Calculated properties

Calculations on TbY2Ni6B6C3 (I4/mmm, no. 139) with r2SCAN meta-GGA (remark: 4f levels left out) yield a calculated VBM–CBM gap of 0.00 eV.
Calculations on Mg9In14GeS32 (Cmm2, no. 35) with HSE06 hybrid DFT yield a calculated lowest direct bandgap of 2.22 eV and a calculated band gap with SOC of 2.21 eV.
With r2SCAN meta-GGA, we obtain for Hf27CuC26 (Fm-3m, no. 225) (NSP calculation) a heat of formation of -1.02 eV/atom.
Calculations on W2AlGeSi2 (P4mm) with r2SCAN meta-GGA yield a modulus of elasticity in shear of 153 GPa and an elastic modulus of 367 GPa.
With r2SCAN meta-GGA, we obtain for PtCu3N (Pm-3m, no. 221) a heat of formation of 0.12 eV/atom.
With r2SCAN meta-GGA, we obtain for Y3Ru2ZnN (Fd-3m) a crystal density of 7.25 g/cm^3, an E_hull (compound itself excluded from the hull) of 98 meV/atom, an E_coh of 5.18 eV/atom and an electronic DOS g(EF) of 0.28 per eV per atom.
Calculations on CaGe (Cmcm, no. 63) with r2SCAN meta-GGA yield a crystal density of 3.81 g/cm^3, an E_hull (compound itself excluded from the hull) of -48 meV/atom, an E_coh of 3.74 eV/atom and an electronic DOS g(EF) of 0.34 per eV per atom.
With RPBE, we obtain for the (001) surface of LaRu2ZnP (P4/nmm) (slab: large) a nitrogen adsorption energy calculated with the RPBE functional of -0.45 eV.
With r2SCAN meta-GGA, we obtain for MnAl30SiO48 (P1) (remark: the magnetic order is undecided) a max. atomic moment of 4.01 μB, a magnetisation μ0M of 0.09 T and a min(E_non-FM) − EFM of 0.0 meV per magnetic atom.
With r2SCAN meta-GGA, we obtain for Ni3Ir2P3 (I4/mmm, no. 139) a total magnetic moment per atom of 0.00 μB per atom.
With DFT (PBEsol), we obtain for CaYNiGa3 (I-4m2, no. 119) a K0 of 69 GPa.
Calculations on SrZn3S4 (I-42m, no. 121) with r²SCAN+rVV10 yield a heat of formation of -1.19 eV/atom.
Calculations on ordered Ba0.5Sr0.5TaO2N (Pmma, no. 51) with HSE06 hybrid DFT yield a calculated lowest direct bandgap of 1.63 eV and a calculated band gap with SOC of 1.52 eV. As measured, Ba0.5Sr0.5TaO2N (alloy, Pm-3m) has a band gap of 1.95 eV (diffuse reflectance).
With r²SCAN+U, we obtain for MnUO4 (Imma, no. 74) a total magnetic moment per atom of 0.83 μB per atom.
Calculations on the (110) surface plane of Heusler Ni2TiGa (NSP calculation) with r2SCAN meta-GGA yield a work function φ of 4.35 eV.
Calculations on La2SnO (Pnma, no. 62) with r2SCAN meta-GGA yield a crystal density of 5.95 g/cm^3, an E_hull (compound itself excluded from the hull) of 62 meV/atom, an E_coh of 5.51 eV/atom and an electronic DOS g(EF) of 0.16 per eV per atom.
With r²SCAN+rVV10, we obtain for SrMn4S5 (R-3m) an electron band mass of 0.94 m0.
Calculations on Na2Ba5Mg3H18 (R-3, no. 148) with r2SCAN meta-GGA yield an ε∞ (r2SCAN) of 3.86.
Calculations on the (010) surface of La3YSi4O13 (P-1) with r2SCAN meta-GGA yield a surface energy σ of 0.89 J m⁻².
With r2SCAN meta-GGA, we obtain for Y3Ga2 (P4/mbm) a K0 of 65 GPa.
With r2SCAN meta-GGA, we obtain for the (210) surface plane of olivine-type BeAl2O4 a surface energy σ of 2.17 J m⁻².
Calculations on Sr23HgSi8O40 (Pmm2, no. 25) with r2SCAN meta-GGA yield an average volume per atom of 14.2 Å³ per atom.
With r2SCAN meta-GGA, we obtain for ordered In0.5Al0.5Cl2 (P2_12_12_1, no. 19) an average volume per atom of 30.7 Å³ per atom. In the lab, In0.5Al0.5Cl2 (Pnma) shows a volume of 29.78 Å³/atom (298 K, diffraction).
With r2SCAN meta-GGA, we obtain for the (110) surface of Y2W3O12 (P213) (remark: perhaps lowered by a distortion) a surface energy σ of 0.68 J m⁻².